Calculated properties

1. Al4P2AsSb (space group Cm): PBE hole effective mass m_h* harmonically averaged over directions 0.254 m_e
2. monoclinic Mo4SSe7 (space group Pm, #6), -2% uniaxial strain parallel to [100]: vdW-DF-cx theoretical bandgap 0.9 eV
3. HfTiV2O8 (space group Pm), -3% biaxial strain in the (001) plane: PET-OMat-S (machine-learned potential) V/N 17 Å³ per atom
4. TiWN (space group P31m), +1.2% biaxial strain in the (0001) plane: LDA DOS within ~0.2 eV of E_F 0.449 states/eV per atom
5. LaTiO2S (space group P4/mmm): PBEsol V/N 15 Å³ per atom
6. tetragonal tin antimonide (SnSb) (space group P4/mmm, #123): PBE V/N 30 Å³ per atom; vs observed: SnSb (Fm-3m): volume 28.79 Å³/atom (diffraction)
7. YCu4Al8 (space group I4/mmm): rev-vdW-DF2 V/N 15 Å³ per atom
8. WNbCuAl5 (space group P4/mmm): PBEsol (remark: doubtful: it includes the strain energy of another functional's geometry) ΔH_f -0.2 eV per atom
9. tetragonal Ni-Mn compound NiMn (space group P4/mmm, #123), keeping the NiPt lattice: LDA magnetic moment per atom 1.9 μ_B/atom
10. CdMg4S3Se2 (space group R3m): r2SCAN ΔH_f -1.4 eV per atom
11. cotunnite-type TiO2 (space group Pnma): PBEsol low-frequency dielectric constant 36; vs observed: TiO2 (phase not stated): static permittivity 96 (ceramic, at 6 GHz, ±5%)
12. tetragonal Ga2InAs2Sb (space group I-4m2, #119), strained +1.2% in shear between [110] and [001]: PBEsol (remark: without LO-TO splitting) highest Γ-point phonon frequency 238 1/cm
13. HgZn3S4 (space group P3m1): Stillinger-Weber (force field) G_Hill 25.21 GPa, isotropic Young's modulus in the Voigt–Reuss–Hill (VRH) scheme 68.65 GPa, stiffness matrix element C11 119.3 GPa, stiffness matrix element C12 63.61 GPa, stiffness matrix element C13 63.54 GPa, stiffness matrix element C33 123.8 GPa
14. ScAlN2 (space group P4/mmm): PBEsol V/N 10 Å³ per atom
15. TmMn4P2 (space group P42/mnm): PBE a-axis length 6.951 Å, c-axis lattice parameter 3.680 Å
16. tetragonal calcium tin zirconium oxide (CaSnZr2O6) (space group P4/mmm, #123): PBEsol (remark: without LO-TO splitting) highest Γ-point phonon frequency 789 1/cm
17. orthorhombic AlGaAsSb (space group Pmm2, #25), -0.75% uniaxial strain parallel to [100]: PET-OMat-S+D3(BJ) (machine-learned potential) V/N 26 Å³ per atom
18. hexagonal molybdenum nitride (MoN) (space group P63mc, #186): PBE (remark: without LO-TO splitting) highest Γ-point phonon frequency 707 1/cm
19. tetragonal VCa2Ge2O8 (space group P4bm, #100): PBE+U largest single-site spin moment (m_max) 1.040 μB
20. CdHgTe2 (space group R3m), +1.5% uniaxial strain along [0001]: PBEsol mean transverse strain ε_trans -0.425 %
21. tetragonal GeSiO4 (space group P-421m, #113), biaxial ε_∥ = +1.2%, (001) plane: PBEsol strain perpendicular to the (001) plane -0.651 %
22. orthorhombic TiGeO4 (space group Cmmm, #65), biaxial ε_∥ = +2%, (100) plane: B3LYP theoretical bandgap 2.9 eV
23. rhombohedral scandium oxide (Sc2O3) (space group R-3c, #167), -1% uniaxial strain parallel to [1-100]: PET-OMat-S (machine-learned potential) elastic strain energy 0.816 meV atom⁻¹, σ (uniaxial, tension positive) -2.160 GPa
24. orthorhombic Hf-Ga-Al compound Hf2GaAl (space group Cmmm, #65): LDA ΔH_f -0.4 eV per atom